DFT results

Task: estimate the rev-vdW-DF2 result for rhombohedral Pb1 Se3 Si1 (space group R3m) (-0.8% equibiaxial strain in (0001)).
Answer: volume per atom 25 Å3/atom

Task: estimate the PET-MAD-S 1.6 (machine-learned potential) result for monoclinic F6 Li1 Na5 (space group C2/m).
Answer: G_VRH 33.71 GPa and isotropic Young's modulus in the Voigt–Reuss–Hill (VRH) scheme 84.04 GPa

Task: estimate the GFN1-xTB (tight binding) result for trigonal C5 Ge2 Si5 (space group P3m1) (under an applied pressure of 0.5 GPa) (remark: doubtful: it relaxed to a cell whose proportions differ from the given one's by over 8%).
Answer: electronic DOS in a window of about ±0.4 eV centered on the Fermi energy 0.238 states/eV per atom

Task: estimate the HSE06@PBE result for Sn3GeO4 (space group Cm).
Answer: calculated energy gap 1.0 eV

Q: What does GFN1-xTB (tight binding) give for alpha-Sn (space group Fd-3m)?
A: The HV (empirical estimate) is 2.672 GPa, the longitudinal sound speed in the polycrystalline material is 3.792 km/s, the transverse sound velocity vt of the polycrystalline aggregate is 1.758 km/s and the Debye temperature ΘD from the average sound velocity is 181.2 K.
Measurements on it find a Debye temperature of 210 K (gray, calorimetric, low-temperature limit). Measurements on Sn (I41/amd) find a longitudinal speed of sound of 3380 m/s (293 K) and a transverse speed of sound of 1.67 km/s (polycrystal, 295 K). Measurements on Sn (body-centred tetragonal, I41/amd) find a Knoop hardness of 7 kgf/mm², or 0.069 GPa.

Task: estimate the MACE-MPA-0 (machine-learned potential) result for Ag3In2Sn (space group P4/mmm).
Answer: bulk modulus 54 GPa

Task: estimate the PBE+D3(BJ) result for Mo2Se3Te (space group P3m1).
Answer: calculated energy gap 0.6 eV
Measurements on Mo2Se3Te (alloy, P63/mmc) find an optical gap of 1.42 eV (1 layer, photoluminescence peak).

Task: estimate the PBE result for tetragonal Fe7 Mn1 N2 (space group P4/mmm).
Answer: volume per atom 11 Å3/atom